Calculated properties

compound	space group	system	theory	remark	result	experiment
TiFeGe	P63/mmc, hexagonal	-	rSCAN	doubtful: it includes the strain energy of another functional's geometry	energy of formation -0.3 eV per atom	-
Ga4Al3P3Sb4	R3m, rhombohedral	-0.8% isotropic strain within the (0001) plane	SevenNet-0 (machine-learned potential)	-	volume 25 Å³ per atom	-
Rh5Fe	P4/mmm, tetragonal	-	HSE03	-	density of states within about 0.4 eV of the Fermi level 0.830 states/eV per atom; largest spin moment on one atom 3.544 μB	-
Mg3Ni2PdGa3	P-6	-1% uniaxial strain along [11-20]	PBEsol	-	calculated band gap 0.0 eV	-
Ti2ReSe2Te4	P3m1, trigonal	-	LDA	doubtful: it includes the strain energy of another functional's geometry	energy of formation -0.4 eV per atom	-
lutetium monotelluride	P-6m2, hexagonal	-	LDA	-	volume 26 Å³ per atom	LuTe (Fm-3m): volume = 26.48 Å³/atom (diffraction)
Mo4IrRhCo2	P4/mmm, tetragonal	-	LDA	-	volume 13 Å³ per atom	-
Pb3CdTe4	R-3m, rhombohedral	-	r²SCAN+rVV10	-	energy of formation -0.5 eV per atom	-